Computed values

r2SCAN+U predicts that LaNiInRuO$_{6}$ (space group P-1) has a volume of 11.8 Å³/atom.

DFT-r2SCAN gives Ca$_{3}$LaGaSb$_{4}$ (space group R3c) a volume of 31.5 Å³/atom.

DFT-r2SCAN gives Ca2CuSe3 (space group P21/c) a volume of 23.6 Å³/atom.

DFT-r2SCAN gives Mn$_{2}$PtAl (space group Cmcm) a volume of 14.3 Å³/atom.

r2SCAN+U+rVV10 predicts that Sr$_{3}$Co$_{2}$O$_{5}$Br$_{2}$ (space group Ccce) has a volume of 16.5 Å³/atom.

DFT-r2SCAN gives V$_{2}$Pd$_{3}$ (space group Immm) a volume of 14.5 Å³/atom.

Experiment gives Bi2Se3 (R-3m) a volume of 28.38 Å³/atom (diffraction). r2SCAN+rVV10 gives Bi$_{2}$Se$_{3}$ (space group Fd-3m) a volume of 37.1 Å³/atom.

DFT-r2SCAN gives CoPd (space group Cmcm) a volume of 13.1 Å³/atom.

DFT-r2SCAN predicts that Ti$_{2}$GaSi (space group Pmma) has a volume of 15.5 Å³/atom.

DFT-r2SCAN predicts that Sr$_{3}$NiZn$_{2}$Sb$_{4}$ (space group R-3m) has a volume of 27.6 Å³/atom.

DFT-r2SCAN gives Hf$_{2}$O$_{3}$ (space group P4$_{2}$/nmc) a volume of 11.0 Å³/atom.

DFT-r2SCAN predicts that ZnTaN$_{2}$ (space group P3m1) has a volume of 11.3 Å³/atom.

r2SCANh predicts that BaInReO$_{6}$ (space group P-31c) has a volume of 15.8 Å³/atom.

DFT-r2SCAN gives HfAgSn2 (space group I4/mmm) a volume of 21.5 Å³/atom.

r2SCAN+rVV10 gives Hg$_{2}$Te (space group P3m1) a volume of 32.9 Å³/atom.

r2SCAN+rVV10 predicts that ordered ZnTe$_{0.6}$Se$_{0.4}$ (space group I4/mmm) has a volume of 25.0 Å³/atom.

DFT-r2SCAN predicts that Mg2Sc2O5 (space group P-1) has a volume of 10.8 Å³/atom.

DFT-r2SCAN gives Ni$_{3}$AlO$_{6}$ (space group R3) a volume of 8.9 Å³/atom.

DFT-r2SCAN predicts that Cu$_{3}$VO$_{6}$ (space group P-1) has a volume of 10.8 Å³/atom.

DFT-PBEsol predicts that Mg2Ta3Be12C10 (space group P4/mmm) has a volume of 8.3 Å³/atom.

r2SCAN+rVV10 gives Ag$_{2}$CdSnTe$_{4}$ (space group I-42m) a volume of 33.3 Å³/atom.

DFT-r2SCAN gives Ni$_{4}$RhIn (space group P3m1) a volume of 12.9 Å³/atom.

DFT-r2SCAN gives SrAl2Sb2O7 (space group R32) a volume of 16.1 Å³/atom.

DFT-HSE06 predicts that W$_{5}$O$_{12}$ (space group P2$_{1}$3) has a volume of 19.0 Å³/atom.

r2SCAN+rVV10 predicts that Bi$_{2}$IrVTe$_{6}$ (space group P-1) has a volume of 30.4 Å³/atom.

DFT-r2SCAN gives Zn$_{2}$O (space group P6$_{3}$mc) a volume of 14.7 Å³/atom.

DFT-r2SCAN gives Y2RuO6 (space group P21/c) a volume of 12.4 Å³/atom.

As measured, TaN (P6/mmm) has a volume of 11.31 Å³/atom (diffraction). DFT-r2SCAN predicts that δ-TaN (space group Fm-3m) has a volume of 10.6 Å³/atom.

When CrVO4 (Cmcm) is measured, the volume is 11.38 Å³/atom (diffraction). r2SCANh predicts that CrVO$_{4}$ (space group Cc) has a volume of 10.0 Å³/atom.

DFT-r2SCAN predicts that Ba$_{3}$MgMn$_{6}$Cu$_{2}$As$_{6}$Te$_{2}$ (space group Imm2) has a volume of 23.6 Å³/atom.

DFT-r2SCAN predicts that ordered Zr$_{2.5}$Ti$_{0.5}$N (space group Pmma) (no spin) has a volume of 17.4 Å³/atom.

DFT-r2SCAN gives Sc2Ti2O7 (space group C2/m) a volume of 13.1 Å³/atom.